DFT results

Compound	Symmetry	Case	Functional	Cell volume per atom [Å^3/atom]	lab value
C54 titanium disilicide	Fddd	under 6 GPa pressure	DFT-PBE	13.6	TiSi2 (Fddd) at ambient pressure: volume = 14.14 Å³/atom (diffraction)
half-Heusler HfNiSn	F-43m	+3.6% biaxial strain in the (001) plane	revPBE	20.5	unstrained HfNiSn (F-43m): volume = 18.76 Å³/atom (diffraction)
MoGeSi	I4mm	-	DFT-r2SCAN	14.2	-
α-quartz germanium dioxide	-	-	DFT-PBEsol	13.6	volume = 13.53 Å³/atom (diffraction)
Cs2SnBr5Cl	I4mm	-	DFT-PBEsol	34.5	-
Hf2Ge	I4/mcm	-	SevenNet-l3i5 (machine-learned potential)	19.4	-
HfCo2Si2	I4/mmm	-	DFT-PBEsol	13.0	-
zinc-blende boron phosphide	-	-	DFT-PBEsol	11.5	volume = 11.68 Å³/atom (diffraction)
wurtzite CdSe	P63mc	-	PET-MAD-S 1.6+D3(BJ) (machine-learned potential)	28.3	volume = 28.05 Å³/atom (diffraction)
AgAl	P-3m1	-	DFT (LDA)	15.8	AgAl (R-3m): volume = 17.18 Å³/atom (diffraction)
B4PN3	P-43m	-	DFT-PBEsol	7.3	-
antifluorite lithium telluride	-	under 1.5 GPa pressure	DFT-PBEsol	21.3	Li2Te (Fm-3m) at ambient pressure: volume = 22.93 Å³/atom (diffraction)